DFT results

La2Pd [Pnma, orthorhombic]
functional: PET-OMat-S (machine-learned potential)
shear modulus (Hill average): 8.03 GPa
Young's modulus (Hill average): 22.62 GPa
Poisson's ratio (Hill average): 0.409
longitudinal speed of sound in a polycrystal: 2.685 km/s
transverse speed of sound in a polycrystal: 1.055 km/s
elastic Debye temperature: 115.2 K

CoFePd4Pt10 [C2/m, monoclinic]
functional: HSE
magnetic moment: 0.64 μB/atom

scheelite-type zirconium silicate, pressure: 8 GPa
functional: HSE
change in volume: -2.967 %

CuGaIrZn [I-4m2, tetragonal]
functional: RPA@r²SCAN
formation energy: -0.28 eV/atom

Rh2O3(II)-type indium oxide
functional: GGA-PBEsol
volume: 12.4 Å³/atom
experiment: In2O3 (R-3c): volume = 12.61 Å³/atom (diffraction)

NbO4Sb [Cmc21, orthorhombic]
functional: HSE
volume: 13.9 Å³/atom
experiment: NbO4Sb (Pna21): volume = 13.47 Å³/atom (diffraction)

AgTl5 [P4/mmm, tetragonal]
functional: PET-OMAD-S (machine-learned potential)
remark: without LO-TO splitting
highest zone-center phonon: 95 cm-1

AlSe [P63mc], on the lattice of GaSe
functional: GW (G₀W₀@r²SCAN)
calculated band gap: 1.97 eV